Computed values

compound, space group, case, theory, remark, volume [Å³ per atom], lab value
InGa2Al2As5, "I-4m2, #119", +3% strain applied along the [110] axis, SevenNet-0 (machine-learned potential), -, 25.0, -
Hg2Be4S3Se3, "P3m1, #156", -, PBEsol, -, 18.9, -
Cs2K2Cd4AsP3, Cm, -, r²SCAN, -, 30.8, -
In3P2Sb, "I-4m2, #119", -, TM, -, 28.2, -
LaY4Si2O12, "C2/m, #12", -, r²SCAN, -, 12.6, -
SnPtS2SeTe, Cm, -, optB88-vdW, -, 24.1, -
Zr2AgIn, "Cmmm, #65", -, PET-MAD-S 1.6 (machine-learned potential), -, 20.8, -
Ga4AsP3, "I-42m, #121", -, B3PW91, -, 21.0, -
YRh2B2C, "Fmmm, #69", -, PBEsol, -, 12.0, -
Ba3PtO4, I4/mmm, -, LDA, -, 17.3, -
InGaS2Se, "Cmc2_1, #36", -2.25% strain applied along the [010] axis, HSE06+D3(BJ), -, 22.1, -
Mg3STe2, "Imm2, #44", -, r2SCAN+rVV10, -, 29.3, -
PbFCl-type LaSeF, -, -, LDA, -, 19.4, -
Cd2Zn2SeTe3, "P-4m2, #115", -, MACE-MPA-0 (machine-learned potential), -, 31.4, -
NbAlCo4, "F-43m, #216", -, PBEsol, -, 11.8, -
Sr2RuAlO6, "Fm-3m, #225", -, HSE12s, not the ground state, 11.1, -
Si5C3, R3m, -2% uniaxial strain along [0001], HSE12s, -, 12.1, -
Hg2Zn2STe3, Pm, -, Stillinger-Weber (force field), -, 28.3, -
Ca4Au4Sb3As, "Imm2, #44", -, r²SCAN, -, 24.8, -
rock-salt CdS, "Fm-3m, #225", +0.5% strain applied along the [111] axis, MACE-MPA-0 (machine-learned potential), -, 20.9, unstrained CdS (F-43m): volume 24.81 Å³/atom (diffraction)
CaAl2La, Fm-3m, -, LDA, -, 24.8, -
anatase-type SnO2, "I4_1/amd, #141", -, rigid-ion Morse (force field), -, 13.2, SnO2 (P42/mnm): volume 11.91 Å³/atom (diffraction)
K2HfH6, "P-62m, #189", "(0001) biaxial strain, ε = +0.5%", r²SCAN, -, 12.6, -
Al4P3Sb, "R3m, #160", +1.2% strain applied along the [0001] axis, SOGGA, -, 22.4, -